At the PBEsol level, CaOF (C2/m) shows a conduction-band effective mass of 1.35 m_e.
At the HSE06 level, Be2Si2PBi3 (C2) shows a calculated energy gap of 0.77 eV.
At the r2SCAN+rVV10 level, Co1 Si1 Ti1 (P4/nmm) shows a formation energy of -0.73 eV per atom.
According to SCAN+rVV10, CaSnPbTe3 (Imm2) has a formation energy of -0.79 eV per atom.
According to PBEsol, barium sulfate (I4_1/amd) has a conduction-band effective mass of 0.52 m_e.
According to HSE06, Cu1 Ru5 (P-62m) (remark: without LO-TO splitting) has a top zone-centre optical mode of 264 cm-1.
At the PBEsol level, B-tantalum pentoxide (C2/c) (biaxially strained by -1.5% in the (001) plane) shows a low-frequency dielectric constant of 30.1. Experiment gives unstrained Ta2O5 (amorphous) a static permittivity of 25.
At the HSE06 level, Ca2 Cu1 Zn3 (R-3m) shows a formation energy of -0.19 eV per atom.
At the PBEsol+U+D3(BJ)-ATM level, CaLu2S3 (P-3m1) shows a volume per atom of 19.1 Å3/atom.
At the PET-OMat-S+D3(BJ) (machine-learned potential) level, chalcostibite copper antimony disulfide (Pnma) shows a volume per atom of 20.1 Å3/atom. Measurements on it find a volume of 20.70 Å³/atom (diffraction).
According to mBEEF, In1 K1 S1 (P2_1/m) has an orientationally averaged effective hole mass (harmonic average) of 0.810 m_e.
According to WC, Al2 Hf6 Ni1 (P-62m) has a N(E) within ~0.2 eV of EF of 1.013 states/eV per atom.
At the r2SCAN level, BaAgZn2Ga (Imm2) shows a lattice constant a of 4.680 angstrom, a lattice constant b of 4.749 angstrom, a c of 10.17 angstrom, a volumetric mass density of 6.549 g/cm3 and a mean nearest-neighbour (NN) spacing of 2.785 angstrom.
According to HISS, As2 Bi1 Cs1 Zn4 (P4/mmm) (-1% uniaxial deformation along [001]) (remark: doubtful) has a calculated energy gap of 0.32 eV.
At the r2SCAN level, Cd2Hg2SeTe3 (R3m) shows a lattice constant a of 4.580 angstrom, a c of 44.68 angstrom, a volumetric mass density of 6.675 g/cm3 and a mean nearest-neighbour (NN) spacing of 2.772 angstrom.
According to PBEsol, Cd1 S1 Se1 Zn1 (Cm) (biaxially strained by -0.5% in the (001) plane) has a volume per atom of 23.3 Å3/atom.
According to r2SCAN, Cu1 O1 Sc2 (R3m) (+3% biaxial (0001) strain at constant perpendicular cell length) has a lowest q = 0 optical phonon frequency ν_opt (minus sign if imaginary) of 138.0 cm-1.
At the optB88-vdW level, zirconium germanate (I4_1/a) shows a calculated energy gap of 4.04 eV.
At the LDA level, O1 S2 Y2 (Ibam) shows a conduction-band effective mass of 0.36 m_e.
At the WC level, Hf3Zn (Pm-3m) shows a lowest q = 0 optical phonon frequency ν_opt (minus sign if imaginary) of 126.8 cm-1.
At the r2SCAN level, Cd2 Mg3 Te6 Zn1 (P1) shows a lowest q = 0 optical phonon frequency ν_opt (minus sign if imaginary) of 35.19 cm-1.
According to WC, Ru1 Te1 Zr1 (F-43m) has a volume per atom of 20.8 Å3/atom.
At the PET-OMat-S (machine-learned potential) level, Ir2 Mo1 Zn1 (P4/mmm) (remark: without LO-TO splitting) shows a top zone-centre optical mode of 241 cm-1.
At the r2SCAN-L level, Ce1 Cu1 Ge1 (P6_3/mmc) (biaxially strained by -0.8% in the (0001) plane) shows a N(E) within ~0.2 eV of EF of 0.913 states/eV per atom, a spin polarization ratio near the Fermi energy of 84.55 % and a highest spin moment of any atom of 0.875 μB. Experiment gives unstrained Ce1 Cu1 Ge1 (P63/mmc) an ordered moment of 1.11 μB (for Ce, 1.5 K, neutron powder diffraction).